DFT results

Calculations on ordered In0.75Ga0.25As (I4/mmm, tetragonal) (at 1 GPa) with DFT-HSE06 yield an electronic density of states near the Fermi level (within about 0.2 eV) of 0.504 states/eV per atom.

With rSCAN, we obtain for Mg4Ni3In (P4/mmm, tetragonal) (on the lattice of Mg4Pd3In) an electronic density of states near the Fermi level (within about 0.2 eV) of 0.529 states/eV per atom.

With GFN1-xTB (tight binding), we obtain for Ge7C (P-43m, cubic) (+0.8% biaxial strain in the (111) plane) an electronic density of states near the Fermi level (within about 0.2 eV) of 0.094 states/eV per atom, a strain energy of 1.258 meV atom⁻¹ and a direction-averaged in-plane stress σip (positive for tension) of 1.176 GPa.

Calculations on Co4NiAg3 (R-3m, rhombohedral) with TM yield an electronic density of states near the Fermi level (within about 0.2 eV) of 0.866 states/eV per atom, a spin polarization near the Fermi level of -64.59 % and a maximum site-projected spin moment of 1.817 Bohr magnetons.

Calculations on Co2Ru2NiAg (Amm2, orthorhombic) with BEEF-vdW yield an electronic density of states near the Fermi level (within about 0.2 eV) of 1.321 states/eV per atom, a spin polarization near the Fermi level of -19.81 % and a maximum site-projected spin moment of 1.455 Bohr magnetons.

Calculations on Ti5Co4Al (P4/mmm, tetragonal) with DFT (LDA) (remark: doubtful: it relaxed to a cell whose proportions differ from the given one's by over 8%) yield an electronic density of states near the Fermi level (within about 0.2 eV) of 1.219 states/eV per atom and a maximum site-projected spin moment of 0.000 Bohr magnetons.

Calculations on HfFeGa2 (Cmcm, orthorhombic) with r2SCAN+rVV10 yield an electronic density of states near the Fermi level (within about 0.2 eV) of 0.412 states/eV per atom, a spin polarization near the Fermi level of -49.53 % and a maximum site-projected spin moment of 2.107 Bohr magnetons.

With SCAN+rVV10, we obtain for TiTe3 (P4/mmm) (+1% biaxial strain in the (110) plane) an electronic density of states near the Fermi level (within about 0.2 eV) of 0.469 states/eV per atom, an average vF of 8.206 10⁵ m/s, a spin polarization near the Fermi level of 44.82 %, a maximum site-projected spin moment of 1.652 Bohr magnetons, a strain energy of 2.823 meV atom⁻¹ and a direction-averaged in-plane stress σip (positive for tension) of 1.607 GPa.

With PBEsol+D3, we obtain for Sr2Zn4GeSi3 (P-4m2) (+1% biaxial strain in the (001) plane) an electronic density of states near the Fermi level (within about 0.2 eV) of 0.218 states/eV per atom.

With rev-vdW-DF2, we obtain for ZrMoS2Te2 (P3m1) an electronic density of states near the Fermi level (within about 0.2 eV) of 0.486 states/eV per atom.

With r2SCAN+SOC, we obtain for RuPd3Ge2Si2 (P4mm, tetragonal) an electronic density of states near the Fermi level (within about 0.2 eV) of 0.182 states/eV per atom, a maximum site-projected spin moment of 0.587 Bohr magnetons and a largest orbital moment magnitude on any atom of 0.019 Bohr magnetons.

With optB88-vdW, we obtain for ZrHf2S (Cmcm, orthorhombic) an electronic density of states near the Fermi level (within about 0.2 eV) of 0.552 states/eV per atom.

When TmMn2Ge2 (I4/mmm) is measured, the ordered moment is 6.63 μB (polycrystal, for Tm, 2 K, neutron powder diffraction). Calculations on TmMn2Ge2 (I4/mmm, tetragonal) with DFT-r2SCAN yield an electronic density of states near the Fermi level (within about 0.2 eV) of 0.814 states/eV per atom, a spin polarization near the Fermi level of -63.67 % and a maximum site-projected spin moment of 3.832 Bohr magnetons.

With DFT-r2SCAN, we obtain for NiAg5In4 (C2/m) an electronic density of states near the Fermi level (within about 0.2 eV) of 0.415 states/eV per atom.

Calculations on Hf4Si2CN (P-3m1, trigonal) with optB88-vdW yield an electronic density of states near the Fermi level (within about 0.2 eV) of 0.359 states/eV per atom.

Calculations on Hf2TiSe4Te2 (C2/m, monoclinic) with DFT (LDA) yield an electronic density of states near the Fermi level (within about 0.2 eV) of 0.296 states/eV per atom.